Calculated properties

Q: What does PET-OMat-S (machine-learned potential) give for orthorhombic WCr2Si6 in No. 21?
A: The compression modulus is 210 GPa.

Q: What does DFT-PBE give for tetragonal WTiO4 in No. 119?
A: The compression modulus is 176 GPa.

Task: estimate the rigid-ion Morse (force field) result for Mg4ZnO5 in Immm.
Answer: compression modulus 172 GPa

Q: What does SevenNet-0 (machine-learned potential) give for tetragonal Fe2Co3Ni3 in No. 99?
A: The compression modulus is 153 GPa.

Task: estimate the MACE-MPA-0 (machine-learned potential) result for rhombohedral InSc2GaO6 in No. 146.
Answer: compression modulus 166 GPa

Task: estimate the SevenNet-l3i5 (machine-learned potential) result for Sn3PbSe2Te2 in I4/mmm.
Answer: compression modulus 40 GPa

Q: What does DFT-PBE give for rhombohedral InGaAl2Se6 in No. 146?
A: The compression modulus is 66 GPa.

Task: estimate the PET-OMat-S (machine-learned potential) result for tetragonal Cu2CdTiS4 in No. 121.
Answer: compression modulus 72 GPa

Task: estimate the PET-OMat-S (machine-learned potential) result for orthorhombic Zr3TiGe4Si4 in No. 21.
Answer: compression modulus 116 GPa

Q: What does PET-OMAD-S (machine-learned potential) give for orthorhombic ZrTiC2 in No. 59?
A: The compression modulus is 229 GPa.

Q: What does optB88-vdW give for B2 FeCo in Pm-3m?
A: The compression modulus is 177 GPa.
As measured, it has a bulk modulus of 188 GPa (300 K).

Q: What does SevenNet-l3i5 (machine-learned potential) give for monoclinic Co2Ag2Al3 in No. 8?
A: The compression modulus is 104 GPa.

Task: estimate the r2SCAN+rVV10 result for L12 AgAu3 in No. 221.
Answer: compression modulus 154 GPa

Q: What does PET-OMat-S (machine-learned potential) give for TiTaSi2 in Immm?
A: The compression modulus is 158 GPa.

Task: estimate the DFT-PBEsol result for trigonal Mg3CdO4 in No. 156.
Answer: compression modulus 114 GPa

Q: What does MACE-MPA-0 (machine-learned potential) give for monoclinic VW2Si3Ge3 in No. 8?
A: The compression modulus is 180 GPa.